First-principles data

PBE predicts that SnGe (Imm2) (+2% biaxial strain in the (010) plane) (remark: doubtful) has a density of states within about 0.2 eV of the Fermi level of 0.149 states/eV per atom.
PET-OMat-S (machine-learned potential) predicts that RuBi2FeO6 (#146) has a volume of 13 Å³/atom.
r2SCAN+rVV10 predicts that Nb2CN (#156) (remark: doubtful) has a mean Fermi velocity of 3.545 10⁵ m/s.
PBE+D4 gives α-quartz SiO2 (P3221) (+1% biaxial strain in the (0001) plane) (remark: doubtful: the differences between the cells may be largely numerical noise or rounding) a hole mass (harmonic mean over directions) of 3.193 m_e.
PW91 gives a 2D sheet of Mo2SeS3 (under an in-plane biaxial strain of +1.6%) an ionization energy of 5.7 eV.
PBEsol predicts that BaIn2SiGe (I4mm) (remark: doubtful) has a density of states within about 0.2 eV of the Fermi level of 0.385 states/eV per atom.
PBE+D3(BJ) predicts that CdI2-type nickel ditelluride (-1.5% biaxial strain parallel to (10-10)) has a lattice constant c of 5.044 Å, a density of 8.131 g/cm³, a mean distance to the nearest neighbour of 2.564 Å, a shortest distance from Te to its first shell of neighbours of 2.564 Å, a longest distance from Te to its first shell of neighbours of 2.576 Å and a strain normal to the (10-10) plane of 1.210 %. In the lab, unstrained NiTe2 (C6, P-3m1) shows a = 3.86, c = 5.28 Å. In the lab, unstrained NiTe2 (melonite, P-3m1) shows a density of 7.73 g/cm³ (natural mineral, composition may vary towards NiTe).
PBEsol gives CsNaF2 (#166) a mean electron mass of 0.44 m_e.
CHGNet 0.3.0 (machine-learned potential) gives InGa3N4 (#8) (+0.5% biaxial strain parallel to (100)) a volume of 13 Å³/atom.
r2SCAN gives MnFe3Ni3Co (#25) (at a pressure of 9 GPa) (remark: doubtful) a volume of 11 Å³/atom.
CHGNet 0.3.0 (machine-learned potential) gives PdNi3 (#123) (uniaxial strain ε = -1.2% along [110]) a volume of 12 Å³/atom.
PBE gives rutile-type zirconia (+2.4% biaxial strain parallel to (001)) a volume of 14 Å³/atom. When unstrained ZrO2 (P21/c) is measured, the volume is 11.72 Å³/atom (diffraction).
GFN1-xTB (tight binding) gives GaB5N5P (#156) a density of states within about 0.4 eV of the Fermi level of 0.119 states/eV per atom.
PW91 predicts that CdZnTi2O6 (#146) (remark: doubtful) has a hole mass (harmonic mean over directions) of 1.803 m_e.
PBEsol+D3(BJ)+SOC predicts that a 2D sheet of indium monosulfide (InS) has an electron affinity of 3.8 eV.
MACE-MPA-0 (machine-learned potential) predicts that TlSbZr2O6 (#38) has an energy of formation of -2.5 eV/atom.
r2SCAN gives B2 ScAg a volume of 20 Å³/atom. Experimentally, it has a volume of 19.86 Å³/atom (diffraction).
PBEsol gives a 2D sheet of SnCdSSe (under an in-plane biaxial strain of +1.6%) an energy relative to the unstrained cell of 1.544 meV/atom and a mean in-plane stress, positive in tension of 0.456 N/m.
LDA predicts that Tl4O3 (#11) (fixed In4O3 cell) (remark: doubtful: the gap is so narrow that the bands may be crossed or inverted) has a theoretical smallest direct gap of 0.492 eV.
r2SCAN predicts that Ca2TiZrO6 (#123) has a shear modulus (Hill average) of 100.6 GPa, a Young's modulus (Hill average) of 254.4 GPa, an elastic constant C11 of 310.5 GPa, an elastic constant C12 of 144.2 GPa and an elastic constant C13 of 88.76 GPa.
PBE gives Ta5NbC6 (#164) a density of states within about 0.4 eV of the Fermi level of 0.329 states/eV per atom.
PBEsol predicts that Hf2TiN2O (#139) (at a pressure of 4 GPa) has a density of states within about 0.2 eV of the Fermi level of 0.453 states/eV per atom.
RPBE predicts that BaSrZrTiO6 (#47) has a theoretical band gap of 2.3 eV.
PET-OMat-S (machine-learned potential) gives In4As3Sb (#38) a shear modulus (Hill average) of 22.29 GPa, a Young's modulus (Hill average) of 57.31 GPa, a Poisson's ratio (Hill average) of 0.285, a Vickers hardness (empirical estimate) of 3.366 GPa, a longitudinal speed of sound in a polycrystal of 3.731 km/s and a transverse speed of sound in a polycrystal of 2.044 km/s.
PBE gives Cd3ZnO4 (P1) (remark: doubtful: the cells may differ in a second way, such as a distortion that only some of them made, so their differences needn't come from the stated change) a density of 7.388 g/cm³, a mean distance to the nearest neighbour of 2.153 Å, a lattice constant a of 5.767 Å, a lattice constant b of 6.601 Å and a lattice constant c of 6.678 Å.
HSEsol gives a 2D sheet of SnGeSe2 an ionization energy of 5.2 eV.
HSE03 predicts that Y2ScAlN4 (#139) has a theoretical smallest direct gap of 1.322 eV.
PET-OMat-S+D3(BJ) (machine-learned potential) predicts that Hg2ZnTe3 (#119) has a bulk modulus of 42 GPa.
SevenNet-0 (machine-learned potential) gives a 2D sheet of niobium diselenide (NbSe2) (under an in-plane biaxial strain of +1.2%) a lowest optical phonon at the zone centre (negative if imaginary) of 101.2 cm⁻¹.
PBE+U predicts that MnInFeO4 (#74) has an energy of formation of -1.9 eV/atom.
r2SCAN gives RuPd2Ni3Si3 (Amm2) a volume of 12 Å³/atom.
PBEsol predicts that V6GaGe (Pm-3) (+1% biaxial strain in the (001) plane) has a net moment of 0.0 μB/atom.